Simulation summary

Pd3Sn2S2 (R-3m) by DFT (r2SCAN) -> volume per atom 19.5 Å3/atom
orthorhombic SrN6 (Fddd) by DFT (r2SCAN) -> min. optical phonon freq. at Γ (imag. as negative) 56.99 cm⁻¹
rhombohedral Al2PSb (R3m) by DFT-PBEsol -> volume per atom 24.6 Å3/atom
orthorhombic In4AsP2Te (Cmmm) by DFT-PBEsol -> volume per atom 23.0 Å3/atom
triclinic TlScZnSSe3 (P1) by DFT-PBEsol -> K_0 27 GPa
2H-tungsten(IV) selenide, at 1.5 GPa by r²SCAN+rVV10 -> calculated minimum direct energy gap 1.641 eV [lab value: WSe2 (2H, P63/mmc) at ambient pressure: smallest direct gap = 1.71 eV (77 K, A exciton transition energy, exciton binding not added)]
orthorhombic Pd2Rb3KH4 (Amm2) by DFT (LDA) -> hole effective mass (harmonic mean over directions) 1.689 m_e
CuInSn (F-43m) by DFT (r2SCAN) -> a-axis lattice constant 6.348 Å, density 7.712 g cm⁻³, average nearest-neighbour interatomic distance 2.749 Å
InBSb2 (P-4m2), +1.6% uniaxial strain along [001] by DFT (r2SCAN) -> volume per atom 26.1 Å3/atom
monoclinic La2PBr2 (C2/m) by vdW-DF-cx -> volume per atom 31.0 Å3/atom
orthorhombic Mg3CdSeTe3 (Amm2) by PBEsol+D3(BJ) -> electron effective mass m* 0.15 m_e
cubic AuNiNb6 (Pm-3) by SevenNet-l3i5 (machine-learned potential) -> K_0 190 GPa
monoclinic silver metaborate (Cc) by MACE-MPA-0 (machine-learned potential) (remark: doubtful: it relaxed to a cell whose proportions differ from the given one's by over 8%) -> G_Hill 11.47 GPa, aggregate Young's modulus Y (VRH) 30.14 GPa, ν (Hill average) 0.314, aggregate compressional wave velocity V_P 3.349 km/s, shear sound speed (polycrystalline) 1.745 km/s, Debye temperature (elastic) 227.9 K
tetragonal MoFr2OBr5 (I4mm) by HISS -> Debye temperature (elastic) 98.39 K
Ti4CN3 (Cmmm) by DFT (LDA) -> volume per atom 9.3 Å3/atom
Ba2CdH6 (Fm-3m) by PET-OMAD-S+D3(BJ) (machine-learned potential) -> min. optical phonon freq. at Γ (imag. as negative) 104.4 cm⁻¹
monoclinic AgSeO3 (P21/m), +4.5% biaxial strain in the (001) plane, other dimensions held by DFT (r2SCAN) (remark: without LO-TO splitting) -> maximum zone-center phonon frequency (no LO-TO splitting) 836 cm⁻¹
rhombohedral Al2In2P3As (R3m) by hybrid DFT (HSE06) -> a-axis lattice constant 4.052 Å, c 39.88 Å, density 3.966 g cm⁻³, average nearest-neighbour interatomic distance 2.443 Å, shortest In nearest-neighbour distance 2.514 Å, maximum first-shell bond length around indium 2.618 Å
cubic AlPtLi2 (F-43m) by optPBE-vdW -> volume per atom 13.9 Å3/atom [lab value: volume = 13.47 Å³/atom (diffraction)]
rhombohedral Cu3Mg2Si (R-3m) by hybrid DFT (HSE06) -> volume per atom 14.3 Å3/atom
Sr2TeBr2 (R-3m), +1.5% uniaxial strain along [0001] by MACE-MPA-0+D3(BJ) (machine-learned potential) -> min. optical phonon freq. at Γ (imag. as negative) 52.33 cm⁻¹
trigonal TlLiS (P3m1), +2.25% shear strain between [0001] and [1-100] by HSEsol -> calculated VBM–CBM gap 1.80 eV
CdSc2ZrO (P4/mmm) by DFT (r2SCAN) -> ΔE_f -1.41 eV atom⁻¹
trigonal Bi2Na5Cs (P3m1) by PET-MAD-S 1.6 (machine-learned potential) -> ΔE_f -0.49 eV atom⁻¹
rhombohedral GeSi6C (R3m), +2.4% uniaxial strain along [1-100], other dimensions held by DFT (r2SCAN) -> average nearest-neighbour interatomic distance 2.204 Å, shortest C nearest-neighbour distance 1.902 Å, maximum first-shell bond length around carbon 1.902 Å
cubic Rh3Ti5 (Im-3m) by r²SCAN+rVV10 (remark: doubtful: it includes the strain energy of another functional's geometry) -> ΔE_f -0.65 eV atom⁻¹
Co9Al2Ga (Immm) by SOGGA -> electronic DOS in a window of about ±0.4 eV centered on the Fermi energy 1.184 states/eV per atom, spin polarization near E_F -63.76 %, maximum local spin moment 1.669 Bohr magnetons, E_mix (ref. Co3Al and Co3Ga, both Fm-3m) -1.122 meV atom⁻¹
monoclinic ScHOSe (P21/m) by DFT (r2SCAN) -> electron effective mass m* 1.25 m_e
monoclinic Y4GaInN6 (Cm) by hybrid DFT (HSE06) (remark: doubtful: it includes the strain energy of another functional's geometry) -> ΔE_f -1.10 eV atom⁻¹
2H delafossite copper aluminum dioxide by DD-RSH-CAM -> calculated VBM–CBM gap 4.25 eV
hexagonal InZr4SiN2 (P-6m2) by PET-OMat-S (machine-learned potential) -> C44 86.17 GPa, ν (Hill average) 0.283, aggregate compressional wave velocity V_P 5.848 km/s, shear sound speed (polycrystalline) 3.218 km/s, Debye temperature (elastic) 418.1 K
orthorhombic AgRuMo4W2 (Pmmm) by PET-OMAD-S (machine-learned potential) -> G_Hill 81.37 GPa, aggregate Young's modulus Y (VRH) 221.0 GPa, ν (Hill average) 0.358, aggregate compressional wave velocity V_P 5.318 km/s, shear sound speed (polycrystalline) 2.500 km/s, Debye temperature (elastic) 337.4 K